Computed values

formula & space group & case & functional & remark & result & observed \\
\hline
Y2Co2AlAs & P4mm & - & PET-OMat-S (machine-learned potential) & - & enthalpy of formation -0.64 eV per atom & - \\
BiAgKCsBr$_6$ & F$\bar{4}$3m & +2.25% biaxial strain parallel to (110) & GLLB-SC & - & electron effective mass m* 0.30 m₀ & - \\
ordered W$_{0.5}$Mo$_{0.5}$Te$_2$ & P$\bar{6}$m2 & under biaxial strain of -2.25% in the (0001) plane, other dimensions fixed & optB88-vdW & - & electron effective mass m* 0.42 m₀ & - \\
CaF2-type In$_2$Pt & - & - & PBE & - & mean atomic volume 22.6 Å3/atom & volume 21.37 Å³/atom (diffraction) \\
CuBaO$_2$ & Cmmm & - & r2SCAN & - & enthalpy of formation -1.79 eV per atom & - \\
ZnHgCdSe$_3$ & Imm2 & - & AM05 & doubtful: it includes the strain energy of another functional's geometry & enthalpy of formation -0.47 eV per atom & - \\
InAuCs$_2$I$_6$ & Pmn2$_1$ & - & PBE & - & electron effective mass m* 0.38 m₀ & - \\
Zn$_3$Mg$_4$O$_7$ & Cm & - & LDA & doubtful: it includes the strain energy of another functional's geometry & enthalpy of formation -2.65 eV per atom & - \\
B20 CoSi & P2$_1$3 & - & AM05 & doubtful: it includes the strain energy of another functional's geometry & enthalpy of formation -0.78 eV per atom & formation enthalpy -24 kcal/mol (FeSi type) \\
Fe$_3$Si & Pm$\bar{3}$m & - & PBE & - & mass density 7.060 g cm⁻³; mean nearest-neighbour (NN) spacing 2.534 angstrom; lattice constant a 3.583 angstrom; avg. NN distance at the Fe site (12 neighbors) 2.534 angstrom & Fe3Si (cubic, Fm-3m): density 7.23 g/cm³ \\
AsSbSe2Te & - & sheet & PBEsol & doubtful & ionization potential 5.22 eV & - \\
Mg3GaAs & Pm-3m & - & PBE & - & mean atomic volume 25.7 Å3/atom & - \\